{"compound": "(100)-oriented CaRh2Al2 surface", "space_group": "P4/nmm", "system": "film thickness 6.4 Å", "method": "PBEsol", "density of states within about 0.2 eV of the Fermi energy [states/eV per atom]": 0.457}
{"compound": "FePd8", "space_group": "I4/mmm", "method": "HSE06", "remark": "doubtful: it includes the strain energy of another functional's geometry", "formation energy per atom [eV per atom]": -0.23}
{"compound": "Pd2AuZn3", "space_group": "P4/mmm", "method": "OFR2", "density of states within about 0.4 eV of the Fermi energy [states/eV per atom]": 0.302}
{"compound": "TiPd2Zn", "space_group": "I4/mmm", "method": "PBEsol", "G_H [GPa]": 64.83, "E_VRH [GPa]": 173.6, "C11 [GPa]": 216.9, "C12 [GPa]": 169.3, "C13 [GPa]": 145.8, "C33 [GPa]": 257.9}
{"compound": "Co2NiAg", "space_group": "I4/mmm", "method": "r2SCAN", "density of states within about 0.4 eV of the Fermi energy [states/eV per atom]": 0.861, "electron spin polarization in an energy window around E_F [%]": -69.43, "largest local magnetic moment (spin contribution) [μB]": 2.029}
{"compound": "Ti5Al2C2N", "space_group": "R-3m", "system": "neutral Al vacancy (V_Al), pure-element reservoirs, 40-atom supercell", "method": "r2SCAN", "defect formation energy [eV]": 3.18}
{"compound": "LaNiO2", "space_group": "P4/mmm", "system": "Ce substitutional on La (Ce_La), 1 out of 8", "method": "PBEsol", "density of states within about 0.4 eV of the Fermi energy [states/eV per atom]": 0.510, "electron spin polarization in an energy window around E_F [%]": 22.49, "largest local magnetic moment (spin contribution) [μB]": 0.472}
{"compound": "ZrSnS3Se", "space_group": "P3m1", "system": "Pb substitutional on Sn (Pb_Sn) (site 1 of 2), 1 out of 6", "method": "optB88-vdW", "remark": "doubtful: it includes the strain energy of another functional's geometry", "ΔE_sub [eV]": 1.20}
{"compound": "LaGaGe", "space_group": "P3m1", "system": "neutral Ge vacancy (V_Ge), pure-element reservoirs, 24-atom supercell", "method": "MS2", "remark": "doubtful: it includes the strain energy of another functional's geometry", "defect formation energy [eV]": 1.83}
{"compound": "Hf3Rh2CuGaAl2", "space_group": "Amm2", "method": "PET-OMAD-S (machine-learned potential)", "remark": "without LO-TO splitting", "highest phonon wavenumber at q = 0 (without LO–TO splitting) [cm-1]": 302}
{"compound": "orthorhombic cadmium metastannate", "method": "HSEsol", "computed minimum direct band gap [eV]": 2.512, "experiment": "band gap 3.0 eV (powder)"}
{"compound": "Ga7AlAs7Sb", "space_group": "R3m", "system": "neutral Ga antisite on the As site (Ga_As) (site 5 of 7), 48-atom host supercell", "method": "CAM-B3LYP", "remark": "doubtful: the moment doesn't fit the electron count, so bands are partly filled on this k-mesh", "computed energy gap between occupied and unoccupied states [eV]": 0.000, "cell spin magnetic moment [μB]": 1, "largest local magnetic moment (spin contribution) [μB]": 0.125}
{"compound": "MgCd4SeTe4", "space_group": "Cm", "system": "P substitutional on Te (P_Te) (site 3 of 4), 1 out of 12", "method": "HSE06", "remark": "doubtful: it includes the strain energy of another functional's geometry", "ΔE_sub [eV]": 2.43}
{"compound": "Mn2FeAl3", "space_group": "P4/mmm", "method": "PBEsol", "lattice constant a [angstrom]": 2.834, "c [angstrom]": 9.073, "calculated density [g/cc]": 5.623, "average nearest-neighbor distance ⟨d_NN⟩ [angstrom]": 2.486, "smallest interatomic separation [angstrom]": 2.430}
{"compound": "molybdenum(VI) oxide (MoO3)", "space_group": "Pnna", "system": "N substitutional on O (N_O) (next to 1 Mo), 1 out of 24", "method": "LDA", "cell spin magnetic moment [μB]": 1, "largest local magnetic moment (spin contribution) [μB]": 0.584}
{"compound": "BiSbTe2Se", "system": "neutral Se-on-Te antisite (site 1 of 4) in a sheet, 20-atom cell, from the pure elements", "method": "LAK", "remark": "doubtful: it includes the strain energy of another functional's geometry", "defect formation energy [eV]": -0.23}